ordered Mg0.25Zn0.75O (P3m1), +1% biaxial strain in the (11-20) plane, other dimensions held by PBEsol -> mean electron mass 0.19 m_e
InGa3Al2N6 (P3m1) by GW (G₀W₀@PBE) -> calculated band gap 1.87 eV
distorted inverse spinel LiCuVO4 by r²SCAN -> net moment 0.14 μB/atom; vs lab value: saturation moment per atom = 0.1643 μB (single crystal, in a saturating field, along c, 1.3 K, pulsed-field magnetisation)
La5Pb3Cl (P6_3/mcm) by PET-OMat-S (machine-learned potential) -> lowest optical phonon at the zone centre (negative if imaginary) 36.22 cm⁻¹
Ge (P43212) by MACE-MPA-0 (machine-learned potential) -> energy relative to the lonsdaleite structure 154.9 meV/atom
Ti2MoRu3Si3 (Amm2) by PBEsol -> energy of formation -0.71 eV/atom
Ti3NbSi4 (Pmmm) by PET-OMAD-S (machine-learned potential) -> lowest optical phonon at the zone centre (negative if imaginary) -31.77 cm⁻¹
KO4Cl (F-43m), at 3 GPa by PBE+D3 -> calculated smallest direct gap 4.976 eV; vs lab value: KO4Cl (Pnma) at ambient pressure: band gap = 6.0 eV (approximate value)
1T-HfSe2 (P-3m1), +0.75% biaxial strain in the (0001) plane by SevenNet-0+D3(BJ) (machine-learned potential) -> volume 24.3 Å³/atom
MgCd2Zn3O6 (C222) by PBEsol+D3 -> calculated band gap 0.57 eV
Al8NAs4Sb3 (P3m1) by PBEsol -> energy of formation -0.21 eV/atom
ordered In0.875Ga0.125Te0.5Se0.5 (Pm), +2% uniaxial strain along [100] by MACE-MPA-0+D3(BJ) (machine-learned potential) -> volume 32.2 Å³/atom
Mg3Y2As4 (P-43m) by PBE -> mean electron mass 0.44 m_e
vacancy-ordered double perovskite Cs2SnCl6, -0.75% biaxial strain in the (001) plane by PET-MAD-S 1.6 (machine-learned potential) -> energy relative to the unstrained cell 0.281 meV/atom, mean in-plane stress, positive in tension -0.160 GPa
CoZrN2Cl (F222), +3.6% biaxial strain in the (001) plane, other dimensions held by PBEsol (remark: doubtful) -> energy relative to the unstrained cell 24.94 meV/atom
Lu2Ge2O5 (P-3m1), at 2 GPa by SevenNet-l3i5 (machine-learned potential) -> volume 13.9 Å³/atom
VFeS2F2 (Pmm2), at 8 GPa by rev-vdW-DF2 -> lattice constant a 3.018 Å, lattice constant b 4.407 Å, lattice constant c 5.645 Å, density 4.621 g/cm³, mean distance to the nearest neighbour 2.086 Å, shortest distance from S to its first shell of neighbours 2.165 Å
Ga2NSb (Cm) by r²SCAN (remark: doubtful: it includes the strain energy of another functional's geometry) -> energy of formation -0.04 eV/atom
MgCd2SeTe2 (Cm) by PBEsol -> energy of formation -0.60 eV/atom
Nowotny–Juza LiZnN, +0.8% biaxial strain in the (110) plane by PBEsol -> lowest optical phonon at the zone centre (negative if imaginary) 324.9 cm⁻¹
PbSi3Ge4 (P3m1) by SevenNet-0 (machine-learned potential) (remark: doubtful: it relaxed to a cell whose proportions differ from the given one's by over 8%) -> shear modulus (Hill average) 13.09 GPa, Young's modulus (Hill average) 36.32 GPa, elastic constant C11 76.92 GPa, elastic constant C12 37.98 GPa, elastic constant C13 42.17 GPa, elastic constant C33 85.20 GPa
Na2PO8F (P3) by SevenNet-0 (machine-learned potential) (remark: doubtful) -> energy of formation -0.83 eV/atom
SrMg (Pm-3m), at 1 GPa by LDA -> density of states within about 0.2 eV of the Fermi level 0.733 states/eV per atom, mean Fermi velocity 4.967 10⁵ m/s
CaTe (P6_3/mmc) by PBE -> volume 40.3 Å³/atom; vs lab value: CaTe (Fm-3m): volume = 31.93 Å³/atom (diffraction)